In2PAs in I-42d, +0.8% biaxial strain in the (100) plane
functional: GFN1-xTB (tight binding)
E_strained − E_unstrained: 0.657 meV per atom
average in-plane stress (tensile positive): 0.481 GPa

PbGe2Se3 in P-3m1, #164, lattice parameters set to PbSn2Se3 values
functional: PET-MAD-S 1.6 (machine-learned potential)
remark: without LO-TO splitting
highest optical phonon frequency at Γ: 155 1/cm

As2P5I3 in Cm, #8, at 6 gigapascals
functional: PBE+D3(BJ)
remark: doubtful
density of electronic states g(E) within roughly 0.2 eV on either side of the Fermi level: 0.327 states/eV per atom

CuInSSe in I212121, -1.5% biaxial strain in the (001) plane
functional: PBE
computed band-gap energy: 0.00 eV
experiment: unstrained CuInSSe (alloy, I-42d): band gap = 1.2 eV

TaSiC2 in P3m1, #156
functional: PET-MAD-S 1.6 (machine-learned potential)
remark: without LO-TO splitting
highest optical phonon frequency at Γ: 775 1/cm

PbSi2C3 in P6_3mc, #186, (11-20)-plane biaxial strain: +1.5%
functional: PBEsol
remark: doubtful: the gap is so narrow that the bands may be inverted
effective mass of electrons: 0.60 m0

kesterite-type SnZnCu2Se4, (001)-plane biaxial strain: -1%
functional: PET-OMat-S+D3(BJ) (machine-learned potential)
E_strained − E_unstrained: 0.901 meV per atom
average in-plane stress (tensile positive): -0.637 GPa

PbSe, freestanding sheet, lattice parameters set to SnSe values
functional: HSE06
computed band-gap energy: 1.55 eV